Calculated properties

Calculations on the (110) surface of B2 CoFe (space group Pm-3m) (6.0 Å film) with PBE yield a surface energy of 2.34 J/m^2.
Calculations on scandium hafnium zirconium oxide (Sc<sub>4</sub>HfZrO<sub>10</sub>) (space group Amm2) with HSE06 yield a calculated VBM–CBM gap of 6.29 eV.
With PBEsol, we obtain for La2NCl3 (space group Ibam) a unit cell dimension a of 6.821 Å, a length of lattice vector b of 13.69 Å and a c of 6.069 Å. As measured, it has a = 13.758, b = 6.922, c = 6.185 Å (on the paper's own axes).
Calculations on Ga substituting for B (Ga<sub>B</sub>) in wurtzite boron phosphide (sublattice concentration 1/18) with LDA (remark: doubtful: it includes the strain energy of another functional's geometry) yield a substitutional energy of 2.02 eV.
With PBEsol, we obtain for a substitutional Fe impurity (Fe<sub>Co</sub>) in alpha-cobalt (space group P6<sub>3</sub>/mmc) (sublattice concentration 1/36) a substitutional energy of 0.17 eV.
With PBE, we obtain for Hg<sub>3</sub>O<sub>2</sub>Cl<sub>2</sub> (space group P2<sub>1</sub>/c) a minimum distance between any two atoms of 2.082 Å.
Calculations on a two-dimensional (2D) nanosheet of Bi<sub>3</sub>SbTeSe<sub>5</sub> with PBEsol yield an electron affinity (EA) of 5.01 eV.
With MS2, we obtain for a rock-salt magnesium oxide(110) slab (d<sub>slab</sub> = 6.0 Å) a calculated VBM–CBM gap of 2.16 eV. In the lab, bulk MgO (Fm-3m) shows a band gap of 7.83 eV.
Calculations on Ge substituting for Si (site 3 of 4) in LaPtInSi2 (space group Pmm2) (25% Ge) with rev-vdW-DF2 yield a mean density of states in a window of roughly ±0.4 eV centred on E<sub>F</sub> of 0.352 states/eV per atom.
Calculations on hafnium zirconium niobium nitride (HfZr<sub>3</sub>NbN<sub>5</sub>) (space group Imm2) with PBEsol yield a V/N of 11.5 A^3/atom.
With PBE, we obtain for a hexagonal GdH<sub>3</sub>O<sub>3</sub>(0001) slab (d<sub>slab</sub> = 9.1 Å) a surface energy of 0.53 J/m^2.
Calculations on TaNbW<sub>2</sub> intermetallic (space group P2/m) with PBEsol yield a bulk modulus B<sub>0</sub> of 257 GPa.